Simulation summary

SrInGe (C2/m, monoclinic); r²SCAN; E_form: -0.57 eV/atom
SbInSe3 (R3c, rhombohedral); r²SCAN; min. optical phonon freq. at Γ (imag. as negative): 33.46 cm⁻¹
AlBNAs (Amm2, orthorhombic); AK13 (remark: doubtful); harmonic mean of the directional hole effective masses: 0.407 m_e
HfZrCSe (R3m, rhombohedral); HSEsol+SOC; calculated band gap Eg: 0.00 eV
TaNiCu2 (P4/mmm, tetragonal); r²SCAN; N(E) within ~0.2 eV of EF: 0.660 states/eV per atom; Fermi velocity averaged over the Fermi surface: 3.418 10⁵ m/s; directionally averaged bare plasma frequency: 4.992 eV; ab-plane unscreened plasma frequency: 5.449 eV; intraband plasma frequency ωp (E ∥ c): 3.921 eV; (ρλ)_avg over directions: 9.411 10⁻¹⁶ Ω m²
MgCd5S3Se3 (P3m1); PBEsol; harmonic mean of the directional hole effective masses: 0.284 m_e; VRH shear modulus G: 15.97 GPa; modulus of elasticity (Hill average): 43.68 GPa; elastic tensor component C11: 77.84 GPa; elastic tensor component C12: 46.81 GPa
Ba2Sr2P2O (I4/mmm, tetragonal); GAM; Debye temperature derived from elastic moduli: 275.6 K
TiSiO4 (I-4); rSCAN (remark: doubtful); harmonic mean of the directional hole effective masses: 1.642 m_e
HfZrPtSe6 (P3m1), +3.38% shear strain between [11-20] and [1-100]; SCAN+rVV10; E_strained − E_unstrained: 4.572 meV/atom; shear component of the stress tensor: 1.789 GPa
GaAlAsSb (Pmm2), -2.4% biaxial strain in the (001) plane, other dimensions held; r²SCAN; E_strained − E_unstrained: 14.09 meV/atom; mean in-plane stress (negative in compression): -3.813 GPa
MgYScHfO6 (R3, rhombohedral); SevenNet-0 (machine-learned potential); elastic tensor component C44: 66.78 GPa; maximum phonon frequency at Γ (simulation cell): 633.2 cm⁻¹; energy of mixing ΔE_mix (reference states: MgY2HfO6 and MgSc2HfO6, both in space group R3): 15.38 meV/atom; Voigt-Reuss-Hill Poisson ratio ν_VRH: 0.302; polycrystalline longitudinal elastic wave velocity vl: 6.307 km/s; transverse acoustic velocity vT in polycrystalline form: 3.357 km/s
ordered CaSe0.5Te0.5 (R-3m, rhombohedral); PBEsol; V/N: 28.1 Å³/atom
Ba2HFI2 (P-4m2, tetragonal); DD-r2SCANH; calculated band gap Eg: 5.61 eV
monoclinic CaSi2O5; HSE06; calculated direct gap Eg,dir: 7.190 eV
MgZnCuInS4 (I-4, tetragonal), +6.75% [001]/[110] shear strain; PBEsol; min. optical phonon freq. at Γ (imag. as negative): 82.63 cm⁻¹
BaMg6Al2 (P4/mmm); AM05; calculated band gap Eg: 0.00 eV
RbNa2As (Fm-3m); vdW-DF3-opt1; min. optical phonon freq. at Γ (imag. as negative): 84.17 cm⁻¹
Mg4Cu3In (P4/mmm, tetragonal); PET-OMAD-S (machine-learned potential) (remark: doubtful: it relaxed to a cell whose proportions differ from the given one's by over 8%); VRH shear modulus G: 26.26 GPa; modulus of elasticity (Hill average): 69.10 GPa; elastic tensor component C11: 107.7 GPa; elastic tensor component C12: 21.87 GPa; elastic tensor component C13: 58.76 GPa; elastic tensor component C33: 69.30 GPa
ordered MoIn0.5Ga0.5O3 (Pm, monoclinic); PBEsol+SOC; net magnetic moment μ: 0.37 μB/atom
alpha-AgGaO2 (R-3m), at 5 GPa; M06-SX; calculated direct gap Eg,dir: 4.088 eV; vs lab value: AgGaO2 (Pna21) at ambient pressure: band gap = 2.2 eV (powder)
Al6GaP4As3 (R3m, rhombohedral); GFN1-xTB (tight binding); V/N: 21.7 Å³/atom
BaPtWO6 (P312, trigonal); r²SCAN; E_form: -2.02 eV/atom
NbCoSi (F-43m, cubic); HSE06; calculated band gap Eg: 1.57 eV
AgSb2F12 (P-1, triclinic); HSE06+D3(BJ); calculated band gap Eg: 0.00 eV
Pt2Au (I4/mmm, tetragonal); r2SCAN+SOC; N(E) within ~0.2 eV of EF: 0.989 states/eV per atom
GaAl3Sb4 (R3m); r²SCAN (remark: doubtful); lattice thermal conductivity κL along c at room temperature: 32.21 W/m-K
Ti2CN (Pmma); PBEsol; calculated band gap Eg: 0.00 eV
Hf2Ti2P (P-3m1); LAK; calculated band gap Eg: 0.00 eV
YGeNO2 (Imma, orthorhombic); mBJ; effective mass of electrons: 0.73 m_e
V3C2N (Immm, orthorhombic); r²SCAN; min. optical phonon freq. at Γ (imag. as negative): -66.11 cm⁻¹
Ca2CdAl7 (P4mm, tetragonal); r²SCAN; V/N: 21.3 Å³/atom
BePbPAs (I212121); PET-OMat-S (machine-learned potential) (remark: without LO-TO splitting); highest-frequency Γ mode without LO–TO splitting: 535 cm⁻¹